Mg4Zn3O7 (space group Cm) by DFT (PBEsol) → shortest distance from Mg to its first shell of neighbours 2.093 Å, longest distance from Mg to its first shell of neighbours 2.119 Å
wurtzite MgTe, -2.4% biaxial strain in the (0001) plane by GW (G₀W₀@PBEsol) → theoretical smallest direct gap 3.670 eV; vs observed: unstrained MgTe (β, wurtzite, P63mc): band gap 3.49 eV (direct)
AlGa3In2N6 (space group P3m1) by PET-OMAD-S (machine-learned potential) → lowest optical phonon at the zone centre (negative if imaginary) 54.05 cm⁻¹
Fe5Co4Pd (space group P4/mmm) by PET-OMat-S (machine-learned potential) → volume 12 Å³ per atom
SnHfS4, 2D sheet by DFT (PBEsol) → ionization energy 6.5 eV
V2Nb3N5 (space group Amm2), -1% biaxial strain in the (100) plane by PET-OMat-S (machine-learned potential) → energy relative to the unstrained cell 4.476 meV/atom, mean in-plane stress, positive in tension -7.291 GPa
cubic BaZrO3 (space group Pm-3m) by LAK → volume 15 Å³ per atom; vs observed: volume 14.73 Å³/atom (diffraction)
GeSi2N4 (space group Cc), -1.6% uniaxial strain along [010] by DFT (PBE) → longest distance from Si to its first shell of neighbours 1.784 Å, mean transverse strain 0.411 %
2H-CuGaO2 (space group P63/mmc) by AM05 → lowest optical phonon at the zone centre (negative if imaginary) 42.75 cm⁻¹
GeAs2STe3, 2D sheet by DFT (PBE) → theoretical band gap 0.2 eV
Al2GaBAs4 (space group P3m1) by SevenNet-0 (machine-learned potential) → volume 21 Å³ per atom
alpha-PbO2-type TiO2, +2% biaxial strain in the (100) plane by rigid-ion Morse (force field) → volume 11 Å³ per atom; vs observed: unstrained TiO2 (P42/mnm): volume 10.41 Å³/atom (diffraction)
CaIrO3 (space group Cmcm), at 16 GPa by DFT (PBE) → longest distance from O to its first shell of neighbours 2.031 Å, change in volume -8.102 %
ZrNb4N5 (space group Immm) by PET-MAD-S 1.6 (machine-learned potential) (remark: without LO-TO splitting) → highest zone-center phonon 565 cm⁻¹
TiHfPb2O6 (space group P4mm) by DFT-LDA → theoretical band gap 2.4 eV
NiAgIr6 (space group P-6m2) by LDA (VWN) → magnetic moment 0.0 μB per atom
TaNb3C2N2 (space group I4/mmm) by r2SCAN meta-GGA → volume 11 Å³ per atom
PdRh2Fe (space group P4mm), on the lattice of FeCo2Pd by WC → magnetic moment 0.6 μB per atom
InAl2P2As (space group P3m1) by LAK (remark: without LO-TO splitting) → highest zone-center phonon 428 cm⁻¹
SrCd2Sb2 (space group P-3m1) by r2SCAN meta-GGA → lowest optical phonon at the zone centre (negative if imaginary) 44.76 cm⁻¹
MnRe11C4 (space group Amm2) by DFT (PBE) → lattice constant a 15.13 Å, lattice constant b 2.792 Å, lattice constant c 9.247 Å
cubic PbRbBr3 (space group Pm-3m) by DFT (PBEsol) → shear modulus (Hill average) 8.06 GPa, Young's modulus (Hill average) 21.50 GPa, elastic constant C11 52.27 GPa, elastic constant C12 6.02 GPa, elastic constant C44 3.24 GPa
BiSbSeTe2, sheet by DFT (PBEsol) → hole mass (harmonic mean over directions) 0.235 m_e
Al3Sc2YN6 (space group C2) by DFT (PBEsol) → lattice constant a 5.404 Å, lattice constant b 9.188 Å, lattice constant c 5.389 Å, density 4.572 g/cm³, mean distance to the nearest neighbour 2.076 Å, β of the conventional cell 111.0 °